Computed values

Formula & Symmetry & System & Functional & Remark & Result & measured \\
\hline
NbRh$_{2}$Co & Ama2, no. 40 & - & r2SCAN meta-GGA & doubtful: the cells may be in different spin or electronic states, so their differences needn't come from the stated change & volume 13.6 Å³/atom & - \\
barium cobalt niobate & P$\bar{3}$m1, no. 164 & - & DFT-LDA & - & net moment 0.20 μB/atom & saturation moment per atom = 0.14 μB (powder, in a saturating field, 0.64 K, high-field VSM) \\
neptunium disilicide & C2/c, no. 15 & (010) biaxial strain, ε = +3% & PBEsol+SOC & - & density of states within about 0.4 eV of the Fermi level 1.652 states/eV per atom; largest spin moment on one atom 3.066 μB; largest orbital moment on one atom, in size 2.853 μB & - \\
Hf$_{3}$Pt$_{5}$ & Pbam, no. 55 & - & HSE06 hybrid DFT & - & shear modulus (Hill average) 44.80 GPa; Young's modulus (Hill average) 125.4 GPa; Poisson's ratio (Hill average) 0.399; longitudinal speed of sound in a polycrystal 3.858 km/s; transverse speed of sound in a polycrystal 1.579 km/s; elastic Debye temperature 205.1 K & - \\
C17H22O5S & P1 & at 1.5 GPa & MGGAC & - & computed band gap 3.77 eV & - \\
hexagonal yttrium disilicide & - & +2.25% [1$\bar{1}$00]/[11$\bar{2}$0] shear strain & GGA-PBEsol & doubtful: the k-mesh, or the interpolation on it, may be too coarse & energy relative to the unstrained cell -0.944 meV/atom; shear stress -0.429 GPa & - \\
gamma-titanium aluminide & P4/mmm, no. 123 & - & r2SCAN meta-GGA & - & lattice constant a 2.810 Å; lattice constant c 4.066 Å; density 3.871 g/cm³; mean distance to the nearest neighbour 2.810 Å & TiAl (L1_0, P4/mmm): density = 3.89 g/cm³; TiAl (tetragonal P4/mmm): a = 2.831, c = 4.067 Å (phase in multiphase Ta-doped Ti-Al alloy, XRD Rietveld refinement) \\
Sr$_{3}$Ir & P6$_{3}$22, no. 182 & - & HSE06 hybrid DFT & - & lowest optical phonon at the zone centre (negative if imaginary) 54.02 cm⁻¹ & - \\